## Zr3Ga7 (C2/m)
r2SCAN meta-GGA results
volume: 17.5 Å³ per atom

## Fe3RhIr (Cmcm)
r2SCAN meta-GGA results
volume: 13.2 Å³ per atom

## CuZn2Cl6 (C2/c)
r²SCAN+U+rVV10 results
volume: 23.4 Å³ per atom

## La2MgIrO6 (R-3)
r2SCAN meta-GGA results
volume: 12.3 Å³ per atom

## Ge2VSe4 (R-3m)
r²SCAN+rVV10 results
volume: 22.0 Å³ per atom

## Mn2Pd4SnSb (R-3m)
r2SCAN meta-GGA results
volume: 16.5 Å³ per atom

## bismuth indate (Pcca)
r2SCAN meta-GGA results
volume: 15.6 Å³ per atom
measured: BiInO3 (Pna21): volume = 13.99 Å³/atom (diffraction)

## CsAs2Te (P2_1/m)
r²SCAN+rVV10 results
volume: 36.0 Å³ per atom

## C10H12Br4Cl2CuN2O (P-1)
r²SCAN+rVV10 results
volume: 13.4 Å³ per atom

## Hf2Al6Si (C2/m)
r2SCAN meta-GGA results
volume: 16.9 Å³ per atom

## Cs2CaCdCl6 (Fm-3m)
r²SCAN+rVV10 results
volume: 29.6 Å³ per atom

## BaPtCuSb2 (P4/nmm)
r2SCAN meta-GGA results
volume: 24.1 Å³ per atom